formula, space group, case, expt., theory, remark, result
(0001)-oriented In₃Sn₁₀Bi₃ surface, #189, -, -, r2SCAN+rVV10, perhaps lowered by a distortion, surface formation energy 0.40 J/m2
Pr₃O₄Br, #63, -, -, BSE on r2SCAN, -, linear dichroism in O K-edge XAS 1.70 Mb; BSE core-exciton binding energy of the first O K-edge peak 0.5 eV
RuSbO₄, #109, -, -, r2SCAN meta-GGA, -, crystallographic density Dx 7.04 g/cm³; energy relative to the most stable decomposition products -8 meV per atom; E_coh 4.72 eV atom⁻¹
Sc3TeSe3, I4132, -, -, r2SCAN meta-GGA, -, variation of reflectance R with polarisation at 633 nm 0 points; imaginary part of the interband dielectric function averaged over 800–2500 nm 1.7; mean absorption cross section per unit volume of a small sphere in water at wavelengths from 700 to 1350 nm 4.2 μm² per μm³; mean absorption cross section per unit volume of a small sphere in water at wavelengths from 400 to 700 nm 7.7 μm² per μm³
YInO3, I212121, -, -, HSE06 hybrid DFT, -, formation energy per atom -2.64 eV atom⁻¹
Ba₃Ga₄O₉, #2, -, -, r2SCAN+rVV10, -, magnetic moment per atom 0.00 μB per atom
MgSn₂O₅, #63, -, -, Boltzmann equation in r2SCAN+rVV10, -, "wave-like tunneling fraction of the lattice thermal conductivity at 300 K from the Boltzmann transport equation with r2SCAN 3.20 %; ratio of κL in the most conductive direction to that in the least conductive at 300 K (Boltzmann transport, r²SCAN) 1.17; r2SCAN BTE phonon thermal conductivity κph in the direction of poorest heat conduction at 300 K 9.87 W/m·K; average relative linewidth ⟨Γ/ω⟩ at 300 K from the r2SCAN phonon Boltzmann equation 2.25 %; isotropically averaged lattice contribution to the thermal conductivity at 300 K (vdW-corrected r2SCAN) 10.85 W/m·K"
Ga₂SiSe, #122, "temperature: 300, mass of: Ga, mass: 27.0", -, "Boltzmann equation in r2SCAN, with Ga's mass set to 27", -, "coherence fraction κC/(κP + κC) at 300 K from r2SCAN BTE calculations with one element's mass modified 0.94 %; Γ_4ph/Γ_total of heat-carrying phonons at 300 K (r2SCAN, BTE, mass of one element changed) 7.3 %; mean free path Λ50 at which the normalized cumulative κ_lat reaches 0.5 (r²SCAN BTE, one element's mass modified, T = 300 K) 101.2 nm; BTE-calculated LTC along the a axis at 300 K using r2SCAN with one element assigned a different mass 14.66 W/m·K; b-axis lattice thermal conductivity at 300 K (BTE, r2SCAN) with the atomic mass of one element changed 14.66 W/m·K; κph ∥ c (300 K, phonon BTE, DFT-r2SCAN, modified mass for one element) 13.42 W/m·K"
Sc₂GeO₅, #15, -, -, "r2SCAN, of the electrons alone, at long wavelengths", -, birefringence magnitude 0.035; index of refraction 1.943
RbBiS₂, #166, -, -, r2SCAN+rVV10, -, G-modulus 25 GPa; Young's modulus of elasticity 63 GPa
Al₂Ge₂O₇, #15, compare: mixture, volume 11.39 Å³/atom (diffraction), DFT (PBEsol), -, volume V from the PBE functional revised for solids (PBEsol) 11.55 A^3/atom; PBEsol formation enthalpy ΔHf at 0 K -2.310 eV atom⁻¹
Hf7B4C4, Immm, -, -, r2SCAN meta-GGA, -, formation energy per atom -1.01 eV atom⁻¹